crystal; space group; functional; bulk modulus B_0 [GPa]; observed
PbCaO2; Pmma; MACE-MPA-0 (machine-learned potential); 47; -
SiO2; Ima2; DFT (PBEsol); 26; SiO2 (amorphous, fused silica): bulk modulus 36.9 GPa (Corning 7940)
Ga2AlAs3; I-4m2; GFN1-xTB (tight binding); 59; -
La2Au2GePb; P3m1; PET-MAD-S 1.6 (machine-learned potential); 67; -
TaNbC2; P4/mmm; r2SCAN meta-GGA; 325; -
Au; Fm-3m; DFT-LDA; 192; bulk modulus 180 GPa (fcc)
TiNbSi4; Amm2; PET-OMat-S (machine-learned potential); 144; -
CdSiSe2; P-6m2; DFT-LDA; 55; -
Al2AsSb; P3m1; r2SCAN meta-GGA; 64; -
delafossite AgTaN2; -; MACE-MPA-0+D3(BJ) (machine-learned potential); 175; -
Cs2Se3; Cmc2_1; DFT (PBEsol); 12; -
alpha-tin; Fd-3m; PET-OMAD-S (machine-learned potential); 42; bulk modulus 43 GPa (diamond cubic (alpha))
TiTaSi2; R-3m; PET-MAD-S 1.6 (machine-learned potential); 139; -
InAlO3; R3m; DFT (PBEsol); 197; -
YSn2Pb; P4/mmm; PET-OMat-S (machine-learned potential); 52; -
ScInN2; P4/mmm; DFT-LDA; 209; -